Simulation summary

- Cd2HgZn2S5 [Cm], neutral Zn vacancy (site 1 of 2), 30-atom cell: HSE06 hybrid DFT calculated largest energy gap near the Fermi level 1.960 eV, calculated energy gap between occupied and unoccupied states 0.000 eV
- In₆AlP₅Sb₂ [P1], As_Sb center (site 1 of 2), 1 of 4 replaced: HSE06 hybrid DFT calculated largest energy gap near the Fermi level 0.888 eV, calculated energy gap between occupied and unoccupied states 0.888 eV
- SrZrAs2O8 [C2/m], Sn substituting for As, 1 in 6: HSE06 hybrid DFT calculated largest energy gap near the Fermi level 2.831 eV, calculated energy gap between occupied and unoccupied states 2.586 eV, net spin magnetic moment per cell 1 μB, largest single-site spin moment (m_max) 0.855 μB
- ZnHfN₂ [I4̄2d]: DD-RSH-CAM calculated largest energy gap near the Fermi level 3.748 eV, calculated energy gap between occupied and unoccupied states 3.748 eV
- TiGeO4 [Cmmm], Al substituting for Ge, 1 in 4: r2SCAN meta-GGA calculated largest energy gap near the Fermi level 1.888 eV, calculated energy gap between occupied and unoccupied states 0.000 eV
- CuAu-ordered CuInS₂: HSE06 hybrid DFT calculated largest energy gap near the Fermi level 1.163 eV, calculated energy gap between occupied and unoccupied states 1.163 eV [experimental value: CuInS2 (chalcopyrite, I-42d): band gap 1.5 eV (298 K)]
- BaBi₂F₁₂ [P1̄]: DFT (PBEsol) calculated largest energy gap near the Fermi level 4.948 eV, calculated energy gap between occupied and unoccupied states 2.815 eV
- NaFeSO₄F [P1̄], Se_O center (site 4 of 4), 1 of 16 replaced: GW (G₀W₀@r²SCAN) calculated largest energy gap near the Fermi level 4.420 eV, calculated energy gap between occupied and unoccupied states 4.420 eV
- rhombohedral LaAlO3 [R-3c], Ru substituting for Al, 7.14% Ru: HSE06 hybrid DFT (remark: doubtful) calculated largest energy gap near the Fermi level 2.152 eV [experimental value: undoped LaAlO3 (perovskite, R-3c): band gap 5.6 eV]
- demicheleite-(Cl) (BiSCl): HSE06@PBE calculated largest energy gap near the Fermi level 2.494 eV, calculated energy gap between occupied and unoccupied states 2.494 eV [experimental value: band gap 1.89 eV (experimental value quoted from Springer Materials)]
- In₃Ga₂Al₃P₈ [Pm]: DD-PBE0 calculated largest energy gap near the Fermi level 1.937 eV, calculated energy gap between occupied and unoccupied states 1.937 eV
- GeS₂ [Fdd2], Li_Ge center (site 1 of 2), 1 of 12 replaced: rev-vdW-DF2 calculated largest energy gap near the Fermi level 1.562 eV, calculated energy gap between occupied and unoccupied states 0.000 eV [experimental value: undoped GeS2 (amorphous): optical gap 3.2 eV (298 K, approximate)]
- double perovskite Cs₂NaFeCl₆ [Fm3̄m], V_Cl[0] center, calculated in a cell of 30 atoms: r2SCAN meta-GGA calculated largest energy gap near the Fermi level 1.292 eV, calculated energy gap between occupied and unoccupied states 0.000 eV [experimental value: undoped Cs2NaFeCl6 (Fm-3m): band gap 2.07 eV]
- Ti2VO5 [C2/c], Hf substituting for Ti, 1 in 8: HISS calculated largest energy gap near the Fermi level 1.030 eV, calculated energy gap between occupied and unoccupied states 1.030 eV, net spin magnetic moment per cell 12 μB, largest single-site spin moment (m_max) 2.236 μB
- MgZn2O3 [Cc], S substituting for O (site 1 of 3), 1 in 18: vdW-DF2 calculated largest energy gap near the Fermi level 1.686 eV, calculated energy gap between occupied and unoccupied states 1.686 eV [experimental value: MgZn2O3 (alloy, P63mc): band gap 3.99 eV (film, optical transmission)]
- Cu3PS2Se2 [Pmn21], Bi substituting for Se (site 1 of 2), 1 in 8: HSE06 hybrid DFT calculated largest energy gap near the Fermi level 0.539 eV, calculated energy gap between occupied and unoccupied states 0.539 eV, net spin magnetic moment per cell 1 μB, largest single-site spin moment (m_max) 0.300 μB
- wurtzite-stannite MgCu₂SiS₄, Pt_Cu center, dopant: Pt, 6.25%: RS-DDH calculated largest energy gap near the Fermi level 1.717 eV, calculated energy gap between occupied and unoccupied states 1.357 eV, net spin magnetic moment per cell 1 μB, largest single-site spin moment (m_max) 0.380 μB [experimental value: undoped MgCu2SiS4 (Pmn21): band gap 3.2 eV (powder, UV/Vis/NIR diffuse reflectance)]
- Cd₃ZnSe₂Te₂ [Amm2], V_Se[0] center (next to 2 Cd and 2 Zn), calculated in a cell of 32 atoms: DD-r²SCANH calculated largest energy gap near the Fermi level 1.977 eV, calculated energy gap between occupied and unoccupied states 1.977 eV
- β-GaS [P6₃/mmc]: GW (G₀W₀@HSE06) calculated largest energy gap near the Fermi level 2.790 eV, calculated energy gap between occupied and unoccupied states 2.790 eV [experimental value: band gap 2.5 eV]
- LaBS3 [C2/m]: HSE06 hybrid DFT calculated largest energy gap near the Fermi level 2.881 eV, calculated energy gap between occupied and unoccupied states 2.881 eV [experimental value: LaBS3 (Pna21): band gap 2.9 eV (powder, diffuse reflectance)]
- Al₂BP₂As [P3m1], Sb_P center (next to 1 B), 1 of 18 replaced: DSH calculated largest energy gap near the Fermi level 1.648 eV, calculated energy gap between occupied and unoccupied states 1.648 eV
- Ta2W2MoS10, sheet: DFT (PBEsol) calculated largest energy gap near the Fermi level 1.434 eV, calculated energy gap between occupied and unoccupied states 0.184 eV
- Rb₅AgSb₂ [R3̄m]: r²SCANh calculated largest energy gap near the Fermi level 1.500 eV, calculated energy gap between occupied and unoccupied states 1.500 eV
- InGa₂P₃ [R3], P_Ga[0] center (site 1 of 2), calculated in a cell of 24 atoms: DD-RSH-CAM (remark: doubtful) calculated largest energy gap near the Fermi level 0.655 eV, calculated energy gap between occupied and unoccupied states 0.655 eV